Crystal; Space group; Case; Theory; Remark; Theoretical minimum direct band gap [eV]; expt.
GeSi2(11-20) surface; P3m1, #156; H-capped slab of thickness 3.9 Å; r2SCAN+rVV10; -; 2.384; -
SnGeO4(100) surface; Cmmm, #65; 12.9 Å slab; HSE06@PBE; -; 2.391; -
MgZnHF3(110) surface; Cmcm, #63; 13.5 Å slab; GGA-PBE; -; 5.497; -
magnesium germanium nitride (MgGeN2); P3m1, #156; (11-20)-oriented surface, 4.8 Å slab; PBE+D3; -; 0.938; MgGeN2 (Pna21): band gap = 4.28 eV (film, optical transmittance)
GeSc2SeTe3; Imm2; (100) surface, 11.6 Å film; GGA-PBE; -; 0.916; -
InBi; F-43m; (110) surface, 4.7 Å film; DFT-LDA; -; 1.140; -
BeZnO2(110) surface; I-42d, #122; 9.1 Å slab; HSE06@PBE; -; 4.542; -
lithium chloride (LiCl); P6_3mc, #186; (10-10)-oriented surface, 3.4 Å slab; HSE06 hybrid DFT; -; 7.286; bulk LiCl (rock salt, Fm-3m): band gap = 9.4 eV (mostly low-temperature values)
δ-GaSe; P63mc; sheet, 3 layers; HSE06 hybrid DFT; -; 2.122; GaSe (P63mc): band gap = 3.5 eV (film, 1 layer, 77 K, scanning tunnelling spectroscopy)
Zn2SeTe; Pmn21; -; HSE06@PBE; -; 1.737; ZnSe0.5Te0.5 (alloy, F-43m): band gap = 2.3 eV
α-tin(II) sulfide; -; nanosheet, 2 layers thick; HSE06 hybrid DFT; -; 1.990; bulk SnS (orthorhombic, Pnma): smallest direct gap = 1.3 eV
KYS2; R-3m, #166; -; HSE06@PBE; -; 4.177; -
cadmium(II) chloride (CdCl2); R-3m, #166; -; LDA (VWN); -; 3.337; band gap = 6.4 eV (single crystal, near-normal-incidence reflectance)
tetragonal SrTiO3; I4/mcm; (100) surface, 8.3 Å film; HSE06 hybrid DFT; -; 3.898; bulk SrTiO3 (perovskite, I4/mcm): band gap = 3.26 eV (single crystal, 3 K, optical absorption)
GaAlAsSb; Cm, #8; -; HSE06@PBE; -; 0.956; -
InGaPAs; -; thin (11-20)-oriented layer, with a thickness of about 8 Å, orientation given in the ordered crystal's own axes; HSE06@PBE; -; 2.086; -
MoSeTe; P63mc; -; HSEsol; -; 1.753; -
3R-tungsten disulphide; R3m, #160; nanosheet, 3 layers thick; LDA+SOC; -; 1.446; bulk WS2 (3R, R3m): smallest direct gap = 2.06 eV (77 K, A exciton transition energy, exciton binding not added)
ZnBi; Pbca; (010) surface, 7.9 Å film; DFT-LDA; -; 0.544; -
Sr2PbO4-type cadmium orthostannate(010) surface; -; 5.0 Å slab; PBE+D3(BJ); -; 0.925; -
gallium(III) arsenide (GaAs); -; thin (110)-oriented layer, t ≈ 8 Å, outermost As atoms replaced with N; MS2; doubtful: the gap is so narrow that the bands may be crossed or inverted; 0.027; -
galena (lead sulphide); Fm-3m, #225; (110)-oriented surface, 8.5 Å slab; r2SCAN meta-GGA; -; 1.752; bulk PbS (rocksalt, Fm-3m): smallest direct gap = 0.41 eV (300 K)
ferroelectric sodium nitrite(010) surface; -; 5.4 Å slab; HSE06@PBE; -; 4.472; bulk NaNO2 (Imm2): optical gap = 3.22 eV (77 K, optical absorption onset)
CuHFCl; R3m, #160; -; HSE06 hybrid DFT; -; 2.939; -
AlAsN2O; Cc; (010) surface, 8.7 Å film; GGA-PBEsol; -; 2.139; -
Sc2CSe; P3m1; (11-20) surface, 3.8 Å film; GGA-PBE; -; 1.138; -
zirconium orthogermanate (ZrGeO4); I-4m2, #119; (100)-oriented surface, 5.7 Å slab; HSE06 hybrid DFT; -; 4.440; -
C; Fd-3m; (111) surface, 10.3 Å film, hydrogen-capped; HSE06@PBE; -; 3.470; bulk C (diamond, Fd-3m): smallest direct gap = 7.3 eV
4H-tin(IV) sulfide; -; nanosheet, 1L; HSE06+D3(BJ); -; 2.698; bulk SnS2 (CdI2 type (C6), P-3m1): smallest direct gap = 2.88 eV (direct transition, optical absorption)
CsTlI2(10-10) surface; P-3m1, #164; 4.5 Å slab; GGA-PBEsol; -; 2.767; -
Na2ThF6; P-62m; (10-10) surface, 15.6 Å film; HSE06 hybrid DFT; -; 8.619; -
Mo2SeS3; Cm, #8; -; GLLB-SC; -; 1.838; -